Computed values

HSEsol run on CsGaTe2 in C2/c finished: cell volume per atom = 39.9 A^3/atom
r²SCAN run on Li5Si2B12 in P-1 finished: cell volume per atom = 10.3 A^3/atom
HSE run on LaBiO4 in Cmc21 finished: cell volume per atom = 14.9 A^3/atom
r²SCAN run on Ca4Sc2Pb2CO in P4/mmm finished: cell volume per atom = 21.4 A^3/atom
HSE run on Bi2MgTiO6 in R3 finished: cell volume per atom = 12.6 A^3/atom
r²SCAN run on CsVN2 in Cmce finished: cell volume per atom = 20.6 A^3/atom
r2SCAN+U run on Ni2VO4F in P21/c finished: cell volume per atom = 12.7 A^3/atom
r²SCAN run on domeykite (Cu3As) finished: cell volume per atom = 13.7 A^3/atom; vs observed: volume 13.91 Å³/atom (diffraction)